{"compound": "ZrAgAl", "space_group": "P-6m2", "system": "uniaxially strained by -1.5% along [0001]", "method": "LAK", "V/N [Å³ per atom]": 19.4}
{"compound": "Pt2AgB", "space_group": "R3m", "method": "r²SCAN", "V/N [Å³ per atom]": 14.4}
{"compound": "Ga3Al2BP6", "space_group": "P3m1", "method": "GFN1-xTB (tight binding)", "V/N [Å³ per atom]": 20.4}
{"compound": "SrIr3B2", "space_group": "P6/mmm", "method": "AM05+U", "V/N [Å³ per atom]": 13.5}
{"compound": "GaAlTeS", "space_group": "P3m1", "method": "MACE-MPA-0+D3(BJ) (machine-learned potential)", "V/N [Å³ per atom]": 26.0}
{"compound": "Fr3LuF6", "space_group": "I4/m", "method": "PET-MAD-S 1.6+D3(BJ) (machine-learned potential)", "V/N [Å³ per atom]": 24.7}
{"compound": "K2SnZn2Te4", "space_group": "C2/m", "method": "PET-MAD-S 1.6 (machine-learned potential)", "V/N [Å³ per atom]": 32.7}
{"compound": "KBrF6", "space_group": "R-3", "method": "rMS-RPBEl", "remark": "doubtful", "V/N [Å³ per atom]": 18.9}
{"compound": "MoNb2N3", "space_group": "Cm", "method": "PET-OMAD-S (machine-learned potential)", "V/N [Å³ per atom]": 10.4}
{"compound": "beta-BeO", "system": "(110) in-plane biaxial strain of +1.5%", "measured": "unstrained BeO (P42/mnm): volume = 6.97 Å³/atom (diffraction)", "method": "r²SCAN+D3(BJ)", "V/N [Å³ per atom]": 7.2}
{"compound": "cuprite (Cu2O)", "system": "uniaxially strained by -1.5% along [110]", "measured": "unstrained Cu2O (Pn-3m): volume = 12.96 Å³/atom (diffraction)", "method": "PET-OMat-S (machine-learned potential)", "V/N [Å³ per atom]": 13.1}
{"compound": "Y2ZnIn", "space_group": "Amm2", "method": "GGA-PBEsol", "V/N [Å³ per atom]": 24.6}
{"compound": "Cd5MgSSe5", "space_group": "R3", "method": "GGA-PBEsol", "V/N [Å³ per atom]": 27.2}
{"compound": "CuAlTe2", "space_group": "I-42d", "system": "P = 0.5 GPa", "method": "GGA-PBEsol", "V/N [Å³ per atom]": 26.6}
{"compound": "In2CF2", "space_group": "P-3m1", "method": "r²SCAN", "V/N [Å³ per atom]": 13.1}
{"compound": "La5TiIn2N2", "space_group": "I4/mmm", "method": "GGA-PBEsol", "V/N [Å³ per atom]": 23.8}